DFT results

PBEsol predicts that PtGaSi (space group F-43m) has a volume per atom of 17 Å3/atom. r²SCAN+rVV10 predicts that Li2BaS2 (space group I4/mmm) has a volume per atom of 20 Å3/atom. HSE06+D3 predicts that ZrCl2 (space group P6_3/mmc) has a volume per atom of 20 Å3/atom. In experiments on ZrCl2 (R3m), the volume is 21.33 Å³/atom (diffraction). r²SCAN+rVV10 predicts that Cd2SbI (space group Pna2_1) has a volume per atom of 37 Å3/atom. r2SCAN gives VCrH4 (space group P4/mmm) a volume per atom of 6 Å3/atom. r²SCAN+rVV10 gives AgYTe2 (space group P3m1) a volume per atom of 31 Å3/atom. r²SCAN+D4 gives TiAs2O7 (space group C2) a volume per atom of 13 Å3/atom. Experimentally, TiAs2O7 (C2/c) has a volume of 12.46 Å³/atom (298 K, diffraction). LDA gives Sr2(BH4)I3 (space group P3m1) a volume per atom of 23 Å3/atom. r²SCAN+rVV10 gives RbN4Cl (space group P-4m2) a volume per atom of 28 Å3/atom. r²SCAN+rVV10 gives Ba5Nb4O15 (space group P-3m1) a volume per atom of 14 Å3/atom. Experiment gives Ba5Nb4O15 (P-3m1) a volume of 14.28 Å³/atom (298 K, diffraction). r²SCAN+rVV10 predicts that β-ZrNBr has a volume per atom of 19 Å3/atom. In the lab, ZrNBr (Pmmn) shows a volume of 21.37 Å³/atom (diffraction). r2SCAN predicts that YThGa4 (space group P6/mmm) has a volume per atom of 21 Å3/atom. r2SCAN gives PtSbP (space group Pca2_1) a volume per atom of 19 Å3/atom. r2SCAN predicts that Tb3CuGeO7 (space group P6_3) has a volume per atom of 12 Å3/atom. r2SCAN predicts that Sc2AsSe (space group R-3m) has a volume per atom of 21 Å3/atom. r2SCAN predicts that Bi2InTe4I (space group C2/m) has a volume per atom of 36 Å3/atom. r²SCAN+rVV10 predicts that LaNiN (space group P4_2/mmc) has a volume per atom of 16 Å3/atom. r²SCAN+rVV10 predicts that Sc2SbO2 (space group I4/mmm) has a volume per atom of 16 Å3/atom. r2SCAN predicts that Li3ScP2 (space group P-3m1) has a volume per atom of 15 Å3/atom. r²SCAN+rVV10 gives CuAu3S2 (space group R-3m) a volume per atom of 23 Å3/atom. r2SCAN gives NaBaAg (space group P-6m2) a volume per atom of 35 Å3/atom. r2SCAN gives Pt3CdGa2 (space group R3m) a volume per atom of 17 Å3/atom. PBEsol predicts that BaAu2Si2 (space group I4/mmm) has a volume per atom of 21 Å3/atom. r²SCAN+rVV10 gives NaAs3O4Cl2 (space group P1) a volume per atom of 17 Å3/atom. r2SCAN predicts that kotulskite (PdTe) (space group P63/mmc) has a volume per atom of 22 Å3/atom. In experiments on PdTe (P63/mmc), the volume is 21.17 Å³/atom (diffraction). PBE predicts that TlSbS2 (space group P2_1/m) has a volume per atom of 28 Å3/atom. In experiments on TlSbS2 (P-1), the volume is 26.66 Å³/atom (diffraction). r2SCAN gives AcB2C2 (space group P4/mbm) a volume per atom of 12 Å3/atom. r2SCAN predicts that Th2Be2I (space group P6_3/mmc) has a volume per atom of 24 Å3/atom. r2SCAN predicts that Yb2PbH2 (space group I4/mmm) has a volume per atom of 18 Å3/atom. r²SCAN+rVV10 gives MgGe2As2S2 (space group P-3m1) a volume per atom of 22 Å3/atom. r2SCAN gives Ca2CdWO6 (space group R3) a volume per atom of 13 Å3/atom. r²SCAN+rVV10 gives RbAuSe (space group Pmma) a volume per atom of 31 Å3/atom. Experiment gives RbAuSe (Cmcm) a volume of 31.76 Å³/atom (diffraction).